First-principles data

crystal	symmetry	method	remark	Vickers hardness (empirical estimate) [GPa]	longitudinal speed of sound in a polycrystal [km/s]	transverse speed of sound in a polycrystal [km/s]	elastic Debye temperature [K]	measured
zinc-blende Sn₀.₅Ge₀.₅	-	DFT-LDA	-	5.585	4.245	2.519	276.0	-
SC16 GaAs	Pa-3	GFN1-xTB (tight binding)	-	4.875	4.213	2.438	287.0	GaAs (F-43m): Knoop hardness 7.35 GPa (Knoop microindentation), longitudinal speed of sound 5.2 km/s (293 K), transverse speed of sound 3.35 km/s (single crystal, 300 K, piezoelectrically active shear mode), Debye temperature 356 K (210 K, calorimetric)
alpha-Sn	-	PBE+D3(BJ)	-	3.283	3.474	1.988	199.4	Debye temperature 210 K (gray); Sn (I41/amd): Vickers hardness 0.0696 GPa (polycrystal, load 0.49 N, Vickers microhardness), transverse speed of sound 1670 m/s (298 K, rolled); Sn (tetragonal, I41/amd): longitudinal speed of sound 3293 m/s (polycrystal)
ordered Sn₀.₆₂₅Si₀.₃₇₅	P4̄3m	MACE-MPA-0 (machine-learned potential)	-	2.993	4.203	2.024	220.3	-
Al2PAs	P213	GFN1-xTB (tight binding)	-	5.451	5.805	3.253	400.8	-
cubic GaSb	-	r²SCAN	-	4.812	4.144	2.406	259.1	microindentation hardness 4.48 GPa, longitudinal speed of sound 4.26 km/s (298 K), transverse speed of sound 2.52 km/s, Debye temperature 266 K (zincblende, 300 K)
zinc-blende AlAs	F-43m	GFN1-xTB (tight binding)	-	4.142	5.148	2.652	317.0	microindentation hardness 5 GPa (sphalerite, 50 g load), longitudinal speed of sound 5.7 km/s (approximate, derived from GaAs/AlAs superlattice line frequencies with elastic model, along growth axis, Raman folded acoustic phonons), Debye temperature 417 K (sphalerite)
diamond-cubic Ge	Fd3̄m	PET-OMAD-S (machine-learned potential)	-	5.956	4.681	2.731	318.0	Vickers hardness 7.5 GPa (single crystal, 300 K), longitudinal speed of sound 5.18 km/s (293 K), transverse speed of sound 3.1 km/s (293 K), Debye temperature 370 K (diamond)
zinc-blende InSb	F4̄3m	optB88-vdW	doubtful	2.801	3.434	1.865	186.2	Knoop hardness 2.2 GPa (sphalerite, 25 g load), longitudinal speed of sound 3.59 km/s (293 K), transverse speed of sound 1.91 km/s (293 K), Debye temperature 202 K
cubic diamond (C)	-	GFN1-xTB (tight binding)	-	76.75	18.36	11.91	2195	Knoop hardness 7000 kgf/mm² (diamond, natural), longitudinal speed of sound 18.3 km/s (diamond, average longitudinal velocity), transverse speed of sound 12.3 km/s (diamond, derived from measured elastic constants), Debye temperature 1860 K (diamond, approximate value)
zinc-blende GaN	-	PET-OMAD-S (machine-learned potential)	-	15.12	7.160	4.049	596.0	Knoop hardness 1830 kgf/mm² (zincblende); GaN (P63mc): longitudinal speed of sound 7.8 km/s (from the single-crystal elastic constants), transverse speed of sound 4.44 km/s (from the single-crystal elastic constants), Debye temperature 600 K (298 K)
In3GaSb4	P-43m	DFT-LDA	-	3.527	3.700	2.006	209.4	-
diamond cubic Si	Fd3̄m	MACE-MPA-0 (machine-learned potential)	-	7.427	8.158	4.642	562.0	Knoop hardness 1150 kgf/mm² (diamond, 300 K), longitudinal speed of sound 9.05 km/s (average value), transverse speed of sound 5.39 km/s (single crystal), Debye temperature 625 K (approximate value)
zinc-blende InP	F4̄3m	SevenNet-0 (machine-learned potential)	-	4.688	4.668	2.603	289.7	microindentation hardness 4.1 GPa, longitudinal speed of sound 5.13 km/s, transverse speed of sound 3.08 km/s, Debye temperature 420 K (cubic, 300 K)
zinc-blende GaP	F4̄3m	GFN1-xTB (tight binding)	-	5.913	5.708	3.248	380.6	Knoop hardness 945 kgf/mm² (zincblende), longitudinal speed of sound 6.3 km/s, transverse speed of sound 3.75 km/s, Debye temperature 445 K (zincblende)
Al₄PN₃	P4̄3m	GGA-PBE	-	12.92	9.426	5.414	764.1	-